We ran r2SCAN on Cr$_3$Au (space group Cmmm) (remark: not the ground state; doubtful) and found that its volume is 13 Å³ per atom.
When Zr$_2$CN (space group C2/m) is calculated with r2SCAN, the volume is 13 Å³ per atom.
When Co3Pt2PdNi2 (space group Pmmm) (+1.2% uniaxial strain along [001]) is calculated with MACE-MPA-0 (machine-learned potential), the volume is 13 Å³ per atom.
When Cu$_3$P (space group Pm$\bar{3}$m) is calculated with HSE06, the volume is 21 Å³ per atom. In experiments on Cu3P (P63cm), the volume is 12.48 Å³/atom (diffraction).
We ran PET-MAD-S 1.6 (machine-learned potential) on SrCu4Sn2 (space group I4/mcm) (+2.4% biaxial strain in the (001) plane) and found that its volume is 19 Å³ per atom.
We ran PET-MAD-S 1.6 (machine-learned potential) on InAlBAs3 (space group P3m1) (P3m1 order with 50% unlike pairs) and found that its volume is 21 Å³ per atom.
We ran PET-OMat-S (machine-learned potential) on Pb$_4$SnSe$_2$Te$_3$ (space group I4mm) and found that its volume is 33 Å³ per atom.
When triclinic CaGe$_2$O$_5$ (at 6 GPa) is calculated with HSE06, the volume is 11 Å³ per atom. In the lab, CaGe2O5 (P-1) at ambient pressure shows a volume of 11.35 Å³/atom (diffraction).
We ran PET-OMat-S (machine-learned potential) on B$_5$AlP$_5$As (space group P3m1) (-3% uniaxial strain along [11-20]) and found that its volume is 13 Å³ per atom.
When Fe$_5$Co$_2$Pt (space group R3m) is calculated with HSE06, the volume is 13 Å³ per atom.
We ran PBEsol on MgAgAlSe3 (space group Cc) (remark: doubtful: it relaxed to a cell whose proportions differ from the given one's by over 8%) and found that its volume is 25 Å³ per atom.
We ran r2SCAN+D3(BJ) on Kr (space group Im$\bar{3}$m) (at 1 GPa) and found that its volume is 40 Å³ per atom.
When MgCdAgInS$_4$ (space group Cm) is calculated with WC, the volume is 24 Å³ per atom.
When Cr2Co3Ir3 (space group Fmmm) is calculated with HSE06 (remark: doubtful: the cell isn't fully relaxed), the volume is 14 Å³ per atom.
We ran HSE06 on Fe5CoRh2 (space group I4/mmm) and found that its volume is 13 Å³ per atom.
We ran r2SCAN on Ba$_4$Mg$_4$AsP$_3$O$_2$ (space group Amm2) (-4.5% biaxial strain in the (010) plane) and found that its volume is 21 Å³ per atom.
When Bi$_2$S$_2$Se (space group R$\bar{3}$m) is calculated with vdW-DF3-opt2, the volume is 27 Å³ per atom.
When inverse perovskite Ti$_3$InN (+1% biaxial strain in the (001) plane) is calculated with PET-OMat-S (machine-learned potential), the volume is 15 Å³ per atom.
When CoPtSe$_4$ (space group P2/c) is calculated with r2SCAN+rVV10, the volume is 19 Å³ per atom.
When AuCu3-type LaSn$_3$ is calculated with MS1, the volume is 27 Å³ per atom. Experimentally, it has a volume of 27.17 Å³/atom (diffraction).
We ran LDA on NiSi$_2$ (space group Fm$\bar{3}$m) and found that its volume is 13 Å³ per atom. When it is measured, the volume is 13.17 Å³/atom (diffraction).
We ran SevenNet-0 (machine-learned potential) on CaAg$_2$Si$_2$ (space group I4/mmm) and found that its volume is 20 Å³ per atom.
When In4AlP3SbAs (space group Cm) (P1 order with 67% unlike pairs) is calculated with r2SCAN, the volume is 27 Å³ per atom.
When triclinic W2CuYO8 (space group P-1) is calculated with SevenNet-l3i5 (machine-learned potential), the volume is 14 Å³ per atom. In experiments on W2CuYO8 (P1), the volume is 12.59 Å³/atom (diffraction).
When ordered Ge$_{1.5}$Si$_{1.5}$C (space group Pm) (+1.5% biaxial strain in the (001) plane) is calculated with r2SCAN, the volume is 17 Å³ per atom.
We ran r2SCAN on Ta$_4$Os$_2$NiPdSn$_4$ (space group I$\bar{4}$) and found that its volume is 19 Å³ per atom.
When Ba$_4$Hf$_3$S$_{10}$ (space group I4/mmm) is calculated with r2SCAN, the volume is 26 Å³ per atom.
When 3R delafossite YCuO$_2$ (+1% biaxial strain in the (0001) plane) is calculated with HSE06, the volume is 16 Å³ per atom.
We ran r2SCAN on hcp Ta (space group P6$_3$/mmc) and found that its volume is 19 Å³ per atom. Measurements on Ta (P-421m) find a volume of 18.41 Å³/atom (diffraction).
When LiAgIn$_2$Se$_4$ (space group I$\bar{4}$) (-1% biaxial strain in the (100) plane) is calculated with PBEsol, the volume is 26 Å³ per atom.
When HfNb2AlC2 (space group P63/mmc) is calculated with PBEsol, the volume is 14 Å³ per atom.
When InB$_2$Al$_4$N$_7$ (space group R3m) is calculated with r2SCAN, the volume is 10 Å³ per atom.